wakefieldite (yttrium vanadate), +4.5% shear deformation between [001] and [100] / DFT (PBEsol) / lowest ω$_{opt}$(Γ) (< 0 if imaginary) 87.95 cm-1
FrTl2NbS4 in I-42m, +1.6% uniaxial strain along [110], other dimensions held / r2SCAN+D3(BJ)-ATM / mean high-frequency relative permittivity 4.967 / direction-averaged n(0) 2.229
Cs$_2$PdH$_6$ in Fm-3m / DFT (r2SCAN) / static dielectric constant 6
Cu$_2$InScO$_4$ in P2/m, constrained to the Cu$_2$InAlO$_4$ lattice / DD-PBE0 / theoretical energy band gap 3.2 eV
MgCdSnS3 in P3m1 / DFT (PBEsol) / formation energy from the elements -0.8 eV atom⁻¹
SrCa$_2$F$_6$ in P-31m, -0.8% (0001) biaxial strain / PET-OMat-S (machine-learned potential) (remark: without LO-TO splitting) / top zone-centre optical mode 381 cm-1
Ru$_3$Ir in Pmm2 / DFT (LDA) / D(E) averaged from about 0.2 eV below to about 0.2 eV above E$_F$ 0.774 states/eV per atom / average Fermi velocity 6.056 10⁵ m/s
V7Pt in Im-3m / r2SCAN+SOC / D(E) averaged from about 0.2 eV below to about 0.2 eV above E$_F$ 0.931 states/eV per atom
cadmium metaborate in Cccm, +1.6% [100] uniaxial strain / r2SCAN+D3(BJ)-ATM / energy difference ΔE with respect to the unstrained lattice 3.483 meV atom⁻¹ / uniaxial tensile stress (negative in compression) 7.500 GPa
VRuCoSi$_3$ in R3m, at 6 GPa / WC / theoretical energy band gap 0.0 eV
CdHg$_4$Se$_3$Te$_2$ in Imm2, +1.6% biaxial strain parallel to (001), zero out-of-plane strain / Stillinger-Weber (force field) (remark: without LO-TO splitting) / top zone-centre optical mode 225 cm-1
NaBiHf$_2$O$_6$ in R3, +2% [11-20] uniaxial strain / DFT (r2SCAN) / energy difference ΔE with respect to the unstrained lattice 3.196 meV atom⁻¹ / uniaxial tensile stress (negative in compression) 3.841 GPa
4H-carborundum, +3% (10-10) biaxial strain / MN12-SX / theoretical direct band gap 4.273 eV [experimental value: unstrained SiC (cubic, F-43m): smallest direct gap = 6.0 eV (300 K)]
ZnCdSSe in Cm, -1% (001) biaxial strain / Stillinger-Weber (force field) / energy difference ΔE with respect to the unstrained lattice 1.816 meV atom⁻¹ / mean in-plane stress (negative in compression) -1.232 GPa
La$_2$SbTe in P4/mmm / DFT (r2SCAN) / e-ph resistivity at 300 K (I ∥ ab) 24.59 μΩ·cm / c-axis ρ$_e$-ph at 300 K 22.90 μΩ·cm / λ 0.237 / mean free path of electrons at 300 K 9.777 nm
A15 elemental iron / HSE12 / volume 13 Å³ per atom [experimental value: Fe (Im-3m): volume = 11.76 Å³/atom (298 K, diffraction)]
zinc-blende magnesium selenide, +1.2% shear deformation between [001] and [110] / TASK / theoretical direct band gap 5.049 eV [experimental value: unstrained MgSe (zincblende, F-43m): band gap = 4.0 eV]
Ba2MnO3 in Immm, on the lattice of Sr2MnO3 / HSEsol / theoretical energy band gap 0.0 eV
MgZn$_4$S$_4$Se in R3m / PET-OMAD-S (machine-learned potential) / B$_0$ 68 GPa
ordered Sn$_{0.5}$Ge$_{0.25}$Si$_{0.25}$ in R3m / hybrid DFT (HSE06) / formation energy from the elements 0.1 eV atom⁻¹
MgZnS2 in P3m1, at 8 GPa / PBEsol+D3(BJ) / theoretical energy band gap 2.9 eV
In$_5$AlN$_6$ in P31m / DFT (r2SCAN) / mass per unit volume 6.503 g/cm^3 / average nearest-neighbour interatomic distance 2.044 angstrom / a 6.008 angstrom / lattice parameter c 5.596 angstrom / average Al-site bond length (4 nearest neighbors) 1.910 angstrom
LiLa$_2$CuO$_2$Se$_2$ in P-4m2 / AM05 / theoretical energy band gap 1.8 eV
WRu$_2$Zn in Fm-3m, at 2.5 GPa / DFT (r2SCAN) / lowest ω$_{opt}$(Γ) (< 0 if imaginary) 143.8 cm-1
Al$_2$S$_2$IBr in Cm, +2.4% shear deformation between [010] and [100] / rev-vdW-DF2 / energy difference ΔE with respect to the unstrained lattice 0.423 meV atom⁻¹ / shear stress σ$_s$ 0.200 GPa
ScInAl$_2$N$_4$ in R3m, +1.5% (0001) biaxial strain / DFT (r2SCAN) / theoretical energy band gap 2.0 eV
3R-tungsten(IV) sulfide, +1% [11-20] uniaxial strain / rev-vdW-DF2 / energy difference ΔE with respect to the unstrained lattice 1.180 meV atom⁻¹ / uniaxial tensile stress (negative in compression) 2.191 GPa
ZnSbS in Pmn2$_1$, constrained to the CoSbS lattice / AM05 / D(E) averaged from about 0.2 eV below to about 0.2 eV above E$_F$ 0.341 states/eV per atom
Sr$_2$SnI$_6$ in C2/m, +1.5% (001) biaxial strain / r2SCAN+D3(BJ) / a 19.75 angstrom / unit-cell parameter b 4.749 angstrom / lattice parameter c 8.790 angstrom / mass per unit volume 4.301 g/cm^3 / average nearest-neighbour interatomic distance 3.241 angstrom / minimum first-shell coordination distance d$_{min}$ of I 3.198 angstrom
cesium tetrafluoroarsenite in C2 / AFQMC / E$_{coh}$ per atom 3.737 eV atom⁻¹
Nb$_3$RuN$_4$ in P-3m1 / DFT (r2SCAN) / D(E) averaged from about 0.2 eV below to about 0.2 eV above E$_F$ 0.600 states/eV per atom
ordered Sn$_{0.125}$Ge$_{0.75}$Si$_{0.125}$ in I-4, +2% (001) biaxial strain / SevenNet-0 (machine-learned potential) (remark: without LO-TO splitting) / top zone-centre optical mode 294 cm-1